| compound | space group | system | functional | result | experiment |
|---|---|---|---|---|---|
| KHg2 | I4/mmm | no spin | DFT-r2SCAN | density 7.84 g/cm³; cohesive energy 0.84 eV/atom; states at Fermi level 0.53 per eV per atom | KHg2 (α, KHg2 type, orthorhombic, Imma): density 7.95 g/cm³ |
| Si(CN)Cl3 | R3m | - | r²SCAN+D4 | volume 27 Å³/atom | - |
| InGeTe | P-3m1, #164 | non-spin-polarized | r²SCAN+rVV10 | density 5.62 g/cm³; cohesive energy 3.33 eV/atom; states at Fermi level 0.01 per eV per atom | - |
| tetragonal WB | - | - | DFT-r2SCAN | volume 10 Å³/atom | volume 10.27 Å³/atom (diffraction) |
| VCl3 | Fddd, #70 | - | DFT-PBE | largest atomic moment 1.75 μB; magnetisation 0.23 T; size of the spin polarisation at Fermi level 100 %; lead of parallel spins over the best other order 17 meV per magnetic atom | - |
| BeCo2Zr2Si | Pmc2_1, #26 | - | DFT-r2SCAN | net magnetic moment 0.0 μB/atom | - |
| AgK2BS3 | P-1, #2 | - | r²SCAN+rVV10 | theoretical least direct gap 2.63 eV | - |
| AlLi6N3 | C2/m, #12 | - | DFT-PBE | density 2.07 g/cm³; energy above competing phases 110 meV/atom; cohesive energy 3.44 eV/atom | - |
| α-KBH4 | F-43m, #216 | - | DFT-PBE | density 1.18 g/cm³; energy above competing phases -199 meV/atom; cohesive energy 3.09 eV/atom | density 1.178 g/cm³ (cubic) |
| PaBr4 | I41/amd | - | DFT-r2SCAN | density 5.69 g/cm³; energy above competing phases 10 meV/atom; cohesive energy 4.05 eV/atom | density 5.9 g/cm³ (298 K) |
| AlPdLi2 | F-43m, #216 | - | DFT-PBE | density 4.30 g/cm³; energy above competing phases -49 meV/atom; cohesive energy 3.12 eV/atom; states at Fermi level 0.38 per eV per atom | - |
| BiAgCs2Cl6 | P4/mmm, #123 | - | HSEsol | theoretical least direct gap 0.38 eV; density 4.13 g/cm³; energy above competing phases 60 meV/atom | - |
| SbTe4SI3 | P2_1/m, #11 | - | DFT-HSE06 | theoretical least direct gap 1.35 eV | - |
| TlMgY | F-43m, #216 | - | DFT-r2SCAN | volume 29 Å³/atom | TlMgY (P-62m): volume 24.92 Å³/atom (diffraction) |
| Fe2MnLi2O5 | C2, #5 | - | DFT-r2SCAN | net magnetic moment 0.0 μB/atom | - |
| Mg3ZnO4 | C2/m | - | r²SCANh | volume 9 Å³/atom | - |
| ReMoKO6 | P4mm, #99 | - | DFT-r2SCAN | formation energy -2.0 eV/atom | - |
| MnZn2As2 | Pmmn | - | DFT-HSE06 | theoretical band gap 1.0 eV | - |
| ZrNI | P2_1/m, #11 | - | DFT-HSE06 | theoretical band gap 2.7 eV | - |
| SnK4Te4 | P-42_1c, #114 | - | DFT-PBE | density 3.27 g/cm³; energy above competing phases 3 meV/atom; cohesive energy 2.65 eV/atom | - |
| KSi2O3F3 | F-43m, #216 | - | DFT-HSE06 | theoretical band gap 7.2 eV | - |
| KHfIO6 | P4/nmm | - | an optimally tuned hybrid (PBE-based) | tuned share of exact exchange at short range 27.8 %; spread of the Wannier function that it's tuned on 1.27 Å² | - |
| InBr3 | C2/m, #12 | - | r²SCAN+rVV10 | density 4.76 g/cm³; cohesive energy 2.78 eV/atom | density 4.75 g/cm³, cohesive energy 2.59 eV per atom (heats of formation) |
| GaV5B2 | I4/mcm, #140 | - | DFT-r2SCAN | density 6.29 g/cm³; cohesive energy 5.38 eV/atom; states at Fermi level 0.48 per eV per atom | - |